Computed values

Formula & Space group & System & Theory & Remark & Formation energy [eV/atom] & expt. \\
\hline
trigonal Cd2BeSeTe2 & #156 & - & PET-OMat-S+D3(BJ) (machine-learned potential) & - & -0.37 & - \\
orthorhombic Ge8S2Se3Te3 & #25 & - & DFT-PBE & - & -0.13 & - \\
monoclinic Sn5HfCr4O15 & #8 & - & PBE+U & - & -2.05 & - \\
Mg2Mn2OF6 & Fd-3m & - & PBE+U & - & -3.22 & - \\
cubic Cr6GaAl & #200 & - & DFT-PBEsol & - & -0.08 & - \\
L12 Pt3Sn & Pm-3m & - & DFT-r2SCAN & - & -0.39 & formation enthalpy = -200.8 kJ/mol, or -0.5204 eV/atom (298 K, direct calorimetry) \\
KCrS2 & R-3m & - & DFT-PBEsol & - & -0.96 & - \\
C15 yttrium dialuminide & - & - & PET-MAD-S 1.6 (machine-learned potential) & - & -0.59 & formation enthalpy = -160.4 kJ/mol (Calvet calorimetry) \\
tetragonal Cd4SSeTe2 & #123 & - & r2SCAN+rVV10 & doubtful: it includes the strain energy of another functional's geometry & -0.47 & - \\
hexagonal NiAgIn & #194 & - & WC & doubtful: it includes the strain energy of another functional's geometry & 0.14 & - \\
orthorhombic CuZnS2 & #26 & - & PET-OMAD-S (machine-learned potential) & - & -0.46 & - \\
orthorhombic platinum monogermanide & - & - & DFT-PBEsol & doubtful: it includes the strain energy of another functional's geometry & -0.50 & formation enthalpy = -91 kJ/mol, or -0.47 eV per atom (by direct synthesis calorimetry) \\
beta-Y2Si2O7 & C2/m & - & DFT-PBE & - & -3.26 & - \\
Sr2ZrGeO6 & Fm-3m & - & DFT-PBE & doubtful: it includes the strain energy of another functional's geometry & -2.83 & - \\
cubic hafnium oxide & - & - & DFT (LDA) & - & -4.00 & HfO2 (phase not stated): formation enthalpy = -1140 kJ/mol, or -3.93 eV/atom (293 K) \\
hexagonal BaLaFe4O7 & #186 & - & PBE+U & - & -2.21 & - \\
trigonal In3P2Sb & #156 & - & DFT-PBEsol & - & -0.12 & - \\
monoclinic YNi2B2 & #15 & - & DFT-PBE & - & -0.57 & - \\
IrNiCu2Al4 & Pmmm & - & DFT-PBE & - & -0.49 & - \\
trigonal TiWC & #156 & - & DFT-PBE & - & -0.50 & - \\
trigonal SnTiSe4 & #164 & - & MACE-MPA-0 (machine-learned potential) & doubtful: it includes the strain energy of another functional's geometry & -0.51 & - \\
cubic PbO (lead(II) oxide) & #225 & - & optB88-vdW & - & -1.18 & PbO (phase not stated): formation enthalpy = -219.2 kJ/mol (298 K) \\
rhombohedral MgCdGe2O6 & #146 & - & DFT (LDA) & - & -2.17 & - \\
rhombohedral PbSiN2 & #160 & - & DFT (LDA) & doubtful: it includes the strain energy of another functional's geometry & -0.41 & - \\
hexagonal TaCrN2 & #174 & - & MACE-MPA-0 (machine-learned potential) & - & -0.55 & - \\
rhombohedral Y4S3Te3 & #160 & - & PET-OMat-S (machine-learned potential) & doubtful: it includes the strain energy of another functional's geometry & -1.65 & - \\
rhombohedral As4S3Te3 & #160 & - & PBE+D3(BJ) & - & -0.11 & - \\
triclinic Si3GeN4SeO & #1 & P1 ordering, 42% unlike pairs & DFT-r2SCAN & doubtful: it includes the strain energy of another functional's geometry & -1.12 & - \\
orthorhombic BaSrSnTiO6 & #25 & - & TPSS & - & -2.77 & - \\
tetragonal TaCu & #129 & - & PET-OMat-S (machine-learned potential) & - & 0.13 & - \\
TaNbCo6 & P-6m2 & - & WC & doubtful: it includes the strain energy of another functional's geometry & -0.25 & - \\
tetragonal Cs2NaAuCl6 & #139 & - & PBE+D3(BJ) & - & -1.44 & - \\